## SnCdO2 in P4mm, on the lattice of SnZnO2
HSE06@PBE results
computed smallest valence-to-conduction band gap at the same k-point: 1.621 eV

## AlAs
PBE results
one-third of the trace of the high-frequency dielectric tensor: 9.592
mean long-wavelength refractive index: 3.097
birefringence Δn (ne − no): 0.000
measured: electronic permittivity = 8.16 (300 K), refractive index = 2.97 (300 K)

## MgTi2CrO6 in P1
r2SCAN results
maximum local spin moment: 3.550 μB

## MoWTe₄ in #8, at a pressure of 2 GPa
PBE+D3(BJ) results
longest Te bond length in the first coordination shell: 2.715 Å
(V − V0)/V0: -3.730 %

## SnSi₃O₈ in #10, P2/m site ordering
r2SCAN results
unit-cell parameter a: 4.301 Å
b-axis length: 2.809 Å
c-axis lattice parameter: 8.747 Å
theoretical density: 5.201 g/cc
mean NN distance: 1.806 Å

## ZnFeSSe in #8
vdW-DF-cx results
remark: doubtful
density of states N(E) averaged over approximately EF ± 0.4 eV: 0.720 states/eV per atom

## WTiO₄ in #65, cell parameters taken from TiVO₄
PBE results
mean NN distance: 1.928 Å
average nearest-neighbor distance at the 6-coordinate W site: 1.975 Å

## WS₂, sheet
PBE results
ionization potential (IP): 5.72 eV

## Ba3HfTi2O9 in Amm2, +2.4% uniaxial strain along [001]
PBEsol results
effective mass of electrons: 0.81 m_0

## WSSe, sheet, uniaxial ε = +1% along the shortest lattice translation
r2SCAN results
computed smallest valence-to-conduction band gap at the same k-point: 1.722 eV

## GaCuSrP₂ in #119
WC results
lowest optical phonon frequency at Γ (imaginary shown as negative): 72.80 cm^-1

## TaS₂ in #166
optB88-vdW results
density of states N(E) averaged over approximately EF ± 0.2 eV: 0.531 states/eV per atom
mean magnitude of the group velocity on the Fermi surface: 4.931 10⁵ m/s
intraband plasma frequency ωp (isotropic average): 4.520 eV
in-plane Drude plasma frequency: 5.443 eV
ħω_p,c: 1.430 eV
mean ρ0 × λ over crystal directions: 14.04 10⁻¹⁶ Ω m²
measured: TaS2 (P63/mmc): plasma energy = 2.98 eV (single crystal, in the basal plane, in-plane reflectivity), plasma energy = 2.98 eV (roughly, in the basal plane, from the integrated optical conductivity, on a single crystal)

## HgZnSeTe in #160
PBEsol results
formation energy: -0.29 eV/atom

## WSTe in P-6m2, on the lattice of ReSTe
PBE+D3(BJ) results
mean NN distance: 2.564 Å
average nearest-neighbor distance at the 6-coordinate W site: 2.564 Å

## CuAgRh in #156
r2SCAN results
density of states N(E) averaged over approximately EF ± 0.2 eV: 0.809 states/eV per atom

## WC-type VN in #187
TPSS results
V/N: 8.6 Å³/atom
measured: VN (Fm-3m): volume = 8.79 Å³/atom (diffraction)